* monoclinic HfTiO₄ (hafnium titanate) (Pc, #7): DFT-PBEsol volume per atom 10.5 Å³/atom
* HT-clinoenstatite magnesium metasilicate: DFT-PBE volume per atom 11.1 Å³/atom [experiment: MgSiO3 (Pbca): volume 10.40 Å³/atom (diffraction)]